1. tungsten trisulphide (space group Pm-3m, no. 221), +0.5% uniaxial deformation along [111]: GFN1-xTB (tight binding) calculated energy band gap 0.00 eV
2. La₃Ru₂NiSn₃ (space group P-62m, no. 189): r2SCAN D_calc 8.495 g/cc, ⟨dNN⟩ 2.898 angstrom, cell length a 7.440 angstrom, cell length c 4.215 angstrom, mean bond length between the Ru site and its 9 nearest neighbours 3.007 angstrom
3. Sr₂TeSeV₄O₁₆ (space group C2/m, no. 12), at p = 1.5 GPa: HSE06 calculated Eg^dir 2.424 eV
4. Lu₃NbO₇ (space group Pnma, no. 62): r2SCAN hole conductivity effective mass (directional harmonic mean) 1.855 m₀, GH 83.39 GPa, E_Hill 210.8 GPa, isotropic Poisson ratio (VRH) 0.264, polycrystalline longitudinal elastic wave velocity vl 5.471 km s⁻¹
5. MnPtCoGe (space group F-43m, no. 216): r²SCAN-L mean atomic volume 13.9 A^3/atom
6. wurtzite zinc telluride (space group P6₃mc, no. 186), biaxial ε∥ = -3%, (11-20) plane: PBEsol+D3 mean atomic volume 27.3 A^3/atom; vs experiment: unstrained ZnTe (P63mc): volume = 27.59 Å³/atom (diffraction)
7. Tl₂CuMnCl₆ (space group C2/m, no. 12), up-up-down spin configuration: LDA density of electronic states g(E) within roughly 0.4 eV on either side of the Fermi level 0.162 states/eV per atom, spin polarisation near the Fermi level 23.23 %, largest atomic spin magnetic moment 3.563 μB
8. L12 Pd₃Sn (space group Pm-3m, no. 221), biaxial ε∥ = +1.5%, (111) plane: PBEsol E(ε) − E(0) 6.350 meV atom⁻¹, average in-plane stress (tensile positive) 4.178 GPa
9. ScAuSe₂ (space group R-3m, no. 166): PET-OMat-S (machine-learned potential) ΔEf -0.83 eV/atom
10. TiNbSi₄ (space group F222, no. 22): r2SCAN cell length a 4.801 angstrom, b 8.320 angstrom, cell length c 8.584 angstrom, D_calc 4.904 g/cc, ⟨dNN⟩ 2.537 angstrom, shortest bond length from Nb to its first coordination sphere 2.585 angstrom
11. indium monotelluride, 2D sheet, fixed InSe cell: HSE06@PBE calculated Eg^dir 2.528 eV
12. Mg₂AsN₃ (space group Cmc2₁, no. 36): PBEsol CBM effective mass 0.27 m₀